{"formula": "Mg₃ZnO₄ (magnesium zinc oxide)", "sg": "Imm2", "xc": "DFT-PBEsol", "lattice parameter a [angstrom]": 3.484, "b [angstrom]": 8.492, "unit-cell parameter c [angstrom]": 6.016, "mass density [g/cm^3]": 3.775, "mean distance to the closest neighbouring atom [angstrom]": 2.005}
{"formula": "CdSnAsSb", "sg": "R3m", "case": "+1.5% uniaxial strain along [0001]", "xc": "DFT (r2SCAN)", "lattice parameter a [angstrom]": 4.465, "unit-cell parameter c [angstrom]": 22.23, "mass density [g/cm^3]": 5.553, "mean distance to the closest neighbouring atom [angstrom]": 2.668, "min. As–1NN distance [angstrom]": 2.582, "largest As–ligand distance in the first coordination shell [angstrom]": 2.626}
{"formula": "C40 chromium disilicide", "sg": "P6₂22", "case": "-2% (0001) biaxial strain", "xc": "hybrid DFT (HSE06)", "lattice parameter a [angstrom]": 4.263, "unit-cell parameter c [angstrom]": 6.347, "mass density [g/cm^3]": 5.394, "mean distance to the closest neighbouring atom [angstrom]": 2.446, "min. Si–1NN distance [angstrom]": 2.445, "largest Si–ligand distance in the first coordination shell [angstrom]": 2.466, "experimental value": "unstrained CrSi2 (C40, P6222): a = 4.42, c = 6.35 Å; unstrained CrSi2 (P6222): density = 4.93 g/cm³ (298 K, experimental, not X-ray)"}
{"formula": "D019 WIr₃", "xc": "DFT (r2SCAN)", "lattice parameter a [angstrom]": 5.510, "unit-cell parameter c [angstrom]": 4.395, "mass density [g/cm^3]": 21.86, "mean distance to the closest neighbouring atom [angstrom]": 2.712, "experimental value": "a = 5.496, c = 4.39 Å (diffraction)"}
{"formula": "HfRuIrAl intermetallic", "sg": "F-43m", "case": "uniaxially strained by +1% along [111]", "xc": "DFT (r2SCAN)", "lattice parameter a [angstrom]": 6.252, "mass density [g/cm^3]": 13.56, "mean distance to the closest neighbouring atom [angstrom]": 2.699, "min. Al–1NN distance [angstrom]": 2.698, "largest Al–ligand distance in the first coordination shell [angstrom]": 2.734, "avg. transverse strain εT [%]": -0.263}
{"formula": "MgInAlO4", "sg": "R3m", "case": "+2% uniaxial strain along [0001]", "xc": "DFT (r2SCAN)", "lattice parameter a [angstrom]": 3.262, "unit-cell parameter c [angstrom]": 25.61, "mass density [g/cm^3]": 4.859, "mean distance to the closest neighbouring atom [angstrom]": 1.952, "min. Al–1NN distance [angstrom]": 1.878, "largest Al–ligand distance in the first coordination shell [angstrom]": 1.883}
{"formula": "tetrachlorostannane", "sg": "P-43m", "xc": "HSE06+D3", "lattice parameter a [angstrom]": 5.576, "mass density [g/cm^3]": 2.495, "mean distance to the closest neighbouring atom [angstrom]": 2.291}
{"formula": "orthorhombic barium silicide", "xc": "DFT (r2SCAN)", "lattice parameter a [angstrom]": 9.048, "b [angstrom]": 6.751, "unit-cell parameter c [angstrom]": 11.60, "mass density [g/cm^3]": 3.627, "mean distance to the closest neighbouring atom [angstrom]": 2.732, "experimental value": "a = 8.92, b = 6.75, c = 11.57 Å (diffraction, on the paper's own axes), density = 3.54 g/cm³ (orthorhombic BaSi2 type)"}
{"formula": "Ba₂MgF₆ (barium magnesium fluoride)", "sg": "I4/mmm", "xc": "DFT (r2SCAN)", "lattice parameter a [angstrom]": 4.033, "unit-cell parameter c [angstrom]": 16.39, "mass density [g/cm^3]": 5.145, "mean distance to the closest neighbouring atom [angstrom]": 2.242, "min. Ba–1NN distance [angstrom]": 2.593, "largest Ba–ligand distance in the first coordination shell [angstrom]": 3.186}
{"formula": "KLi2SbS4", "sg": "I-42m", "xc": "DFT (r2SCAN)", "lattice parameter a [angstrom]": 6.724, "unit-cell parameter c [angstrom]": 8.496, "mass density [g/cm^3]": 2.619, "mean distance to the closest neighbouring atom [angstrom]": 2.494, "min. Sb–1NN distance [angstrom]": 2.343, "largest Sb–ligand distance in the first coordination shell [angstrom]": 2.343}
{"formula": "ScCo₂Sn intermetallic", "sg": "Fm-3m", "case": "at 10 gigapascals", "xc": "DFT (r2SCAN)", "lattice parameter a [angstrom]": 6.053, "mass density [g/cm^3]": 8.431, "mean distance to the closest neighbouring atom [angstrom]": 2.621, "min. Sc–1NN distance [angstrom]": 2.621, "largest Sc–ligand distance in the first coordination shell [angstrom]": 2.621, "volumetric strain [%]": -5.957, "experimental value": "ScCo2Sn (Fm-3m) at ambient pressure: a = 6.188 Å (diffraction)"}
{"formula": "ReMoS₃Te", "sg": "P3m1", "case": "at 1.5 gigapascals", "xc": "r2SCAN+D3(BJ)", "lattice parameter a [angstrom]": 3.184, "unit-cell parameter c [angstrom]": 12.71, "mass density [g/cm^3]": 7.526, "mean distance to the closest neighbouring atom [angstrom]": 2.445, "min. Re–1NN distance [angstrom]": 2.343, "largest Re–ligand distance in the first coordination shell [angstrom]": 2.343}
{"formula": "MgCd₂Zn₂S₅ (magnesium cadmium zinc sulfide)", "sg": "Imm2", "case": "+1% (001) biaxial strain", "xc": "hybrid DFT (HSE06)", "lattice parameter a [angstrom]": 4.025, "b [angstrom]": 4.026, "unit-cell parameter c [angstrom]": 28.10, "mass density [g/cm^3]": 3.940, "mean distance to the closest neighbouring atom [angstrom]": 2.440, "min. Cd–1NN distance [angstrom]": 2.533}
{"formula": "half-Heusler TiPdSn", "sg": "F-43m", "xc": "DFT (r2SCAN)", "lattice parameter a [angstrom]": 6.176, "mass density [g/cm^3]": 7.697, "mean distance to the closest neighbouring atom [angstrom]": 2.674}
{"formula": "K₂AgSbO₄", "sg": "I-4", "case": "-1% (001) biaxial strain", "xc": "DFT (r2SCAN)", "lattice parameter a [angstrom]": 6.279, "unit-cell parameter c [angstrom]": 7.356, "mass density [g/cm^3]": 4.258, "mean distance to the closest neighbouring atom [angstrom]": 2.174, "min. Sb–1NN distance [angstrom]": 1.889, "largest Sb–ligand distance in the first coordination shell [angstrom]": 1.889}
{"formula": "W₂TiMoSi₄ (tungsten titanium molybdenum silicide)", "sg": "Pm", "xc": "DFT (r2SCAN)", "lattice parameter a [angstrom]": 4.760, "b [angstrom]": 4.075, "unit-cell parameter c [angstrom]": 5.846, "mass density [g/cm^3]": 9.135, "mean distance to the closest neighbouring atom [angstrom]": 2.479, "lattice parameter β (conventional cell) [°]": 90.88}
{"formula": "In3GaP2Sb2", "sg": "R3m", "case": "+2.4% biaxial strain in the (0001) plane", "xc": "DFT (r2SCAN)", "lattice parameter a [angstrom]": 4.430, "unit-cell parameter c [angstrom]": 42.02, "mass density [g/cm^3]": 5.019, "mean distance to the closest neighbouring atom [angstrom]": 2.597, "min. In–1NN distance [angstrom]": 2.568, "largest In–ligand distance in the first coordination shell [angstrom]": 2.831}
{"formula": "YBiO₃ (yttrium bismuth oxide)", "sg": "R3c", "xc": "DFT (r2SCAN)", "lattice parameter a [angstrom]": 6.054, "unit-cell parameter c [angstrom]": 15.02, "mass density [g/cm^3]": 7.226, "mean distance to the closest neighbouring atom [angstrom]": 2.220}
{"formula": "trilithium niobate", "sg": "I4/mmm", "case": "+1.5% (110) biaxial strain", "xc": "DFT (r2SCAN)", "lattice parameter a [angstrom]": 4.123, "unit-cell parameter c [angstrom]": 8.580, "mass density [g/cm^3]": 4.048, "mean distance to the closest neighbouring atom [angstrom]": 2.008, "min. O–1NN distance [angstrom]": 1.911, "largest O–ligand distance in the first coordination shell [angstrom]": 2.379}
{"formula": "CsMgSbBr₆", "sg": "P312", "case": "at 3 gigapascals", "xc": "DFT (r2SCAN)", "lattice parameter a [angstrom]": 7.107, "unit-cell parameter c [angstrom]": 6.841, "mass density [g/cm^3]": 4.208, "mean distance to the closest neighbouring atom [angstrom]": 2.739, "min. Sb–1NN distance [angstrom]": 2.782, "largest Sb–ligand distance in the first coordination shell [angstrom]": 2.782}
{"formula": "MoCo₃ intermetallic", "sg": "Pm-3m", "xc": "DFT (r2SCAN)", "lattice parameter a [angstrom]": 3.562, "mass density [g/cm^3]": 10.02, "mean distance to the closest neighbouring atom [angstrom]": 2.519, "average distance between Mo and its 12 nearest neighbours [angstrom]": 2.519}
{"formula": "CaMg₇O₈ (calcium magnesium oxide)", "sg": "P3m1", "xc": "DFT (r2SCAN)", "lattice parameter a [angstrom]": 6.728, "unit-cell parameter c [angstrom]": 5.063, "mass density [g/cm^3]": 2.829, "mean distance to the closest neighbouring atom [angstrom]": 1.984}
{"formula": "InSiS₃", "sg": "P-31m", "case": "+0.5% (0001) biaxial strain", "xc": "HSE06+D3", "lattice parameter a [angstrom]": 6.219, "unit-cell parameter c [angstrom]": 6.688, "mass density [g/cm^3]": 3.544, "mean distance to the closest neighbouring atom [angstrom]": 2.239, "min. In–1NN distance [angstrom]": 2.665, "largest In–ligand distance in the first coordination shell [angstrom]": 2.665}
{"formula": "Al₄P₂AsSb", "sg": "Amm2", "case": "+1.5% (001) biaxial strain", "xc": "DFT (r2SCAN)", "lattice parameter a [angstrom]": 4.088, "b [angstrom]": 8.182, "unit-cell parameter c [angstrom]": 11.24, "mass density [g/cm^3]": 3.238, "mean distance to the closest neighbouring atom [angstrom]": 2.443, "min. As–1NN distance [angstrom]": 2.474}
{"formula": "zinc tin diphosphide", "sg": "P-4m2", "case": "-2% (001) biaxial strain", "xc": "DFT (r2SCAN)", "lattice parameter a [angstrom]": 3.922, "unit-cell parameter c [angstrom]": 5.739, "mass density [g/cm^3]": 4.627, "mean distance to the closest neighbouring atom [angstrom]": 2.395, "min. P–1NN distance [angstrom]": 2.359, "largest P–ligand distance in the first coordination shell [angstrom]": 2.505, "experimental value": "unstrained ZnSnP2 (chalcopyrite, I-42d): density = 4.53 g/cm³ (from lattice constants)"}
{"formula": "Mg₂Zn₃S₄Se", "sg": "I-4m2", "xc": "DFT (r2SCAN)", "lattice parameter a [angstrom]": 3.916, "unit-cell parameter c [angstrom]": 27.89, "mass density [g/cm^3]": 3.509, "mean distance to the closest neighbouring atom [angstrom]": 2.388}
{"formula": "TaPd₅ intermetallic", "sg": "Cmmm", "xc": "DFT (r2SCAN)", "lattice parameter a [angstrom]": 3.952, "b [angstrom]": 11.62, "unit-cell parameter c [angstrom]": 3.962, "mass density [g/cm^3]": 13.01, "mean distance to the closest neighbouring atom [angstrom]": 2.721, "min. Ta–1NN distance [angstrom]": 2.708}
{"formula": "SiCl3", "sg": "R-3", "case": "at 4 GPa", "xc": "HSE06+D3", "lattice parameter a [angstrom]": 5.820, "unit-cell parameter c [angstrom]": 19.37, "mass density [g/cm^3]": 2.357, "mean distance to the closest neighbouring atom [angstrom]": 2.013, "min. Si–1NN distance [angstrom]": 2.013, "largest Si–ligand distance in the first coordination shell [angstrom]": 2.013}
{"formula": "InGa₂AlSb₄ (indium gallium aluminum antimonide)", "sg": "I-4", "case": "uniaxially strained by +1% along [110]", "xc": "DFT (r2SCAN)", "lattice parameter a [angstrom]": 6.283, "unit-cell parameter c [angstrom]": 12.41, "mass density [g/cm^3]": 5.207, "mean distance to the closest neighbouring atom [angstrom]": 2.683, "min. In–1NN distance [angstrom]": 2.817, "largest In–ligand distance in the first coordination shell [angstrom]": 2.824}
{"formula": "Al4P3Sb", "sg": "Amm2", "xc": "DFT (r2SCAN)", "lattice parameter a [angstrom]": 3.991, "b [angstrom]": 7.997, "unit-cell parameter c [angstrom]": 11.30, "mass density [g/cm^3]": 2.971, "mean distance to the closest neighbouring atom [angstrom]": 2.408, "min. P–1NN distance [angstrom]": 2.359}
{"formula": "carborundum", "sg": "P4₂/mnm", "case": "+1.6% (001) biaxial strain", "xc": "DFT (r2SCAN)", "lattice parameter a [angstrom]": 5.372, "unit-cell parameter c [angstrom]": 3.062, "mass density [g/cm^3]": 3.014, "mean distance to the closest neighbouring atom [angstrom]": 1.870, "min. Si–1NN distance [angstrom]": 1.870, "largest Si–ligand distance in the first coordination shell [angstrom]": 1.927, "experimental value": "unstrained SiC (phase not stated): density = 3.18 g/cm³ (fibre)"}
{"formula": "Ni₂AuGa intermetallic", "sg": "P4/mmm", "case": "+1.2% (001) biaxial strain", "xc": "DFT (r2SCAN)", "lattice parameter a [angstrom]": 3.850, "unit-cell parameter c [angstrom]": 3.516, "mass density [g/cm^3]": 12.24, "mean distance to the closest neighbouring atom [angstrom]": 2.607, "min. Ga–1NN distance [angstrom]": 2.607, "largest Ga–ligand distance in the first coordination shell [angstrom]": 2.722}